hybrid DFT (HSE06) predicts that Ni4InSn7 (P-43m, no. 215) has a cell volume per atom of 19.9 Å³/atom. HSEsol gives W3Pt (P2/m) an average DOS within approximately ±0.4 eV of the Fermi level of 0.567 states/eV per atom. PBE0 gives LaCoH6 (R-3m, no. 166) ((0001) biaxial strain, ε = -1.5%) a computed E_gap of 3.80 eV. rigid-ion Morse (force field) gives strontium dialuminate (SrAl4O7) (C2/c, no. 15) (uniaxial [010] strain of +2%) a cell volume per atom of 12.6 Å³/atom. Measurements on unstrained SrAl4O7 (C2/c) find a volume of 13.03 Å³/atom (diffraction). DFT (PBEsol) gives tantalum diphosphide (TaP2) (P6/mmm, no. 191) a formation enthalpy of 0.13 eV per atom. DFT (r2SCAN) predicts that ordered Hg0.25Mg0.75S0.75Te0.25 (R3m, no. 160) has a density of 4.011 g/cm3, a mean nearest-neighbour (NN) spacing of 2.519 Å, a lattice parameter a of 4.165 Å, a lattice constant c of 41.11 Å and a Mg-site bond length averaged over the 4 nearest neighbours of 2.521 Å. PET-OMat-S (machine-learned potential) predicts that AgAuSn8 (C222, no. 21) ((100) biaxial strain, ε = +1%) (remark: without LO-TO splitting) has a maximum zone-center phonon frequency (no LO-TO splitting) of 129 cm⁻¹. DFT (r2SCAN) gives ruthenium monoaluminide (RuAl) (I4_1/amd, no. 141) (lattice fixed to that of RuPt) a mean nearest-neighbour (NN) spacing of 2.719 Å and an Al-site bond length averaged over the 12 nearest neighbours of 2.727 Å.